Crystal  Symmetry  System  expt.  Theory  Remark  Result
TaNb<sub>3</sub>  Fm-3m  -  -  DFT (PBEsol)  doubtful: two programs disagree under PBEsol  dimensionless electron–phonon coupling λ<sub>el</sub>-ph 1.187
Sc6TaSbO2  Fm-3m  on the lattice of Sc6TaNbO2  -  DFT (r2SCAN)  -  average DOS within approximately ±0.2 eV of the Fermi level 1.177 states/eV per atom
AgCuFr<sub>2</sub>SO<sub>3</sub>  Cm  -  -  DFT (PBEsol)  -  highest Γ-point phonon frequency of the simulation cell 602.1 1/cm
Hf4O2SnZn  P-6m2  -  -  SevenNet-l3i5 (machine-learned potential)  -  lowest zone-centre optic mode frequency (negative when imaginary) 33.86 1/cm
InIr<sub>2</sub>Ti  P4/mmm  -  -  DFT (r2SCAN)  -  E<sub>f</sub> -0.56 eV per atom
Al<sub>2</sub>Pt<sub>2</sub>LaMg  P-3m1  -  -  DFT (PBEsol)  -  bulk modulus B<sub>0</sub> 103 GPa
PbSn<sub>2</sub>Ta<sub>9</sub>  C2/m  -  -  SCAN+rVV10  -  atomic volume 18.2 Å³/atom
SnAu<sub>2</sub>Cu<sub>3</sub>  C2/m  -  -  PET-OMAD-S (machine-learned potential)  without LO-TO splitting  highest phonon wavenumber at q = 0 (without LO–TO splitting) 186 1/cm
In<sub>2</sub>BaS<sub>2</sub>Se<sub>2</sub>  Cccm  -  -  DFT (r2SCAN)  without LO-TO splitting  highest phonon wavenumber at q = 0 (without LO–TO splitting) 337 1/cm
IrNaTe<sub>2</sub>  P-3m1  -  -  PBEsol+SOC  -  effective mass of electrons 0.22 mₑ
CrCoO<sub>3</sub>  R-3  -  -  DFT (r2SCAN)  doubtful: the run may have ended in a false, metastable or unconverged electronic or spin state  lowest zone-centre optic mode frequency (negative when imaginary) -867.2 1/cm
CrB-type vanadium monoboride  Cmcm  uniaxially strained by -0.8% along [010]  unstrained VB (Cmcm): volume 9.16 Å³/atom (295 K, diffraction)  DFT (PBEsol)  -  atomic volume 8.8 Å³/atom
GaB<sub>4</sub>N<sub>3</sub>P<sub>2</sub>  Cm  -  -  DFT (r2SCAN)  without LO-TO splitting  highest phonon wavenumber at q = 0 (without LO–TO splitting) 1246 1/cm
paramontroseite vanadium(IV) oxide  Pnma  +2% isotropic strain within the (001) plane  unstrained VO2 (monoclinic, P21/c): band gap 0.7 eV (low-temperature semiconducting phase)  HISS  doubtful  calculated energy band gap 2.32 eV
hcp palladium  P6<sub>3</sub>/mmc  -  -  PET-OMAD-S (machine-learned potential)  without LO-TO splitting  highest phonon wavenumber at q = 0 (without LO–TO splitting) 225 1/cm
Cu<sub>2</sub>InBa  R3m  -  -  DFT (PBEsol)  -  c<sub>13</sub> 29.42 GPa; c<sub>33</sub> 69.56 GPa; c<sub>44</sub> 6.07 GPa; orientationally averaged unscreened plasma frequency 4.489 eV; in-plane Drude plasma frequency 5.209 eV; free-carrier plasma energy in the c direction 2.486 eV